Simulation summary

Calculations on Pb₃Na (Pm3̄m, #221) with r2SCAN (remark: doubtful) yield a mean Fermi velocity of 6.352 10⁵ m/s. With r2SCAN+D4, we obtain for AgCu₃Mg₂ (R3̄m, #166) a density of states within about 0.2 eV of the Fermi level of 0.387 states/eV per atom. With PBEsol, we obtain for a sheet of CuO (on the lattice of SnO) a mean distance to the nearest neighbour of 1.910 Å and a mean distance from the Cu site to its 4 nearest neighbours of 1.910 Å. Calculations on Mn2SbBr (R3m) with LDA yield a net moment of 0.0 μB per atom. With PBEsol, we obtain for SnHf₃O₈ (Immm, #71) (lattice parameters set to Ti₃SnO₈ values) (remark: without LO-TO splitting) a top optical phonon of 946 cm⁻¹. With PBEsol, we obtain for GeSiO₄ (P2₁/c, #14) a lattice constant a of 5.119 Å, a lattice constant b of 4.318 Å, a lattice constant c of 5.118 Å, a density of 5.291 g/cm³, a mean distance to the nearest neighbour of 1.788 Å and a β of the conventional cell of 113.9 °. With r2SCAN, we obtain for Zr₂HfN₃ (Immm, #71) ((100) biaxial strain, ε = -1%) a volume of 12 Å³ per atom. Calculations on Ru₄NbTaTi₂ (P4/mmm, #123) (uniaxial strain ε = -1% along [110]) with r2SCAN yield a mean transverse strain of 0.341 %. Calculations on Ag₂ReCl₆ (R3̄, #148) ((0001) biaxial strain, ε = -1.6%) with rev-vdW-DF2 yield a lattice constant a of 6.405 Å, a lattice constant c of 17.01 Å, a density of 5.067 g/cm³, a mean distance to the nearest neighbour of 2.406 Å, a shortest distance from Re to its first shell of neighbours of 2.367 Å and a longest distance from Re to its first shell of neighbours of 2.367 Å. Measurements on unstrained Ag2ReCl6 (R-3) find a = 6.573, c = 16.731 Å (293 K, diffraction). With revTPSS, we obtain for VWNbSi₆ (Fmm2, #42) (remark: doubtful: it includes the strain energy of another functional's geometry) an energy of formation of -0.6 eV per atom. Calculations on WMo2VS8 (Pmm2) with GFN1-xTB (tight binding) (remark: doubtful: it relaxed to a cell whose proportions differ from the given one's by over 8%) yield a volume of 17 Å³ per atom. Calculations on NbW (Pm3̄m, #221) with PBE yield a bulk modulus of 234 GPa. With PBE, we obtain for a nanosheet of TiS₂ a lowest optical phonon at the zone centre (negative if imaginary) of 128.7 cm⁻¹. Calculations on CdRbCl₃ (P6₃mc, #186) with r2SCAN (remark: doubtful) yield a hole mass (harmonic mean over directions) of 1.225 m_e. Calculations on hexagonal MoP ((0001) biaxial strain, ε = -0.75%) with CHGNet 0.3.0 (machine-learned potential) yield a volume of 15 Å³ per atom. In the lab, unstrained MoP (P-6m2) shows a volume of 14.35 Å³/atom (diffraction). With LDA, we obtain for TaNb₂VO₈ (P2/m, #10) ((100) biaxial strain, ε = -1.5%) a net moment of 0.2 μB per atom. Calculations on InSc₂Y₂N₅ (R3m, #160) ((112̄0) biaxial strain, ε = -3%) with PBE yield a volume of 13 Å³ per atom. With GFN1-xTB (tight binding), we obtain for zinc-blende GaN (uniaxial strain ε = +1% along [111]) a lowest optical phonon at the zone centre (negative if imaginary) of 401.4 cm⁻¹. Calculations on InTlSSe (P4/mmm, #123) (at 1 gigapascals) with WC yield a density of states within about 0.2 eV of the Fermi level of 0.486 states/eV per atom and a mean Fermi velocity of 7.420 10⁵ m/s. Calculations on Al₃AsSb₂ (P3m1, #156) with PBE (remark: without LO-TO splitting) yield a top optical phonon of 345 cm⁻¹. With PBEsol, we obtain for a nanosheet of GaCuBr₄ an ionization potential of 5.2 eV. Calculations on GeSi₄C₅ (R3m, #160) (lattice parameters set to SnSi₄C₅ values) with PBEsol yield a mean electron mass of 0.38 electron masses. With PBEsol, we obtain for AlGaAs₂ (P3̄m1, #164) a calculated band gap of 0.0 eV. With PBEsol, we obtain for GaCo₂Fe (Cmmm, #65) ((001) biaxial strain, ε = +3%) a volume of 12 Å³ per atom. As measured, unstrained GaCo2Fe (Fm-3m) has a volume of 11.80 Å³/atom (diffraction).